First-principles data

ZnCd3O4 (P-43m), -0.5% biaxial strain in the (001) plane by PET-OMat-S+D3(BJ) (machine-learned potential) -> V/N 15.4 Å³ per atom
Hf2TiC2N (I4mm) by PET-MAD-S 1.6 (machine-learned potential) -> V/N 11.5 Å³ per atom
8H-SiC (P6₃mc), +0.75% biaxial strain in the (0001) plane by PBE -> V/N 10.7 Å³ per atom [experiment: unstrained SiC (8-layer polytype, P63mc): volume 10.34 Å³/atom (diffraction)]
Fe2GaO4 (Imma), -1% biaxial strain in the (100) plane by MACE-MPA-0 (machine-learned potential) -> V/N 11.2 Å³ per atom
In₂B₂N₃As (Cm) by PET-MAD-S 1.6 (machine-learned potential) -> V/N 12.7 Å³ per atom
FeSi-type PtAl by r2SCAN -> V/N 14.5 Å³ per atom
Pb₂AlTaO₆ (P4/mmm) by PET-OMAD-S+D3(BJ) (machine-learned potential) -> V/N 11.9 Å³ per atom
Hf₂CoNi₂Si₄ (Imm2) by PBE -> V/N 15.6 Å³ per atom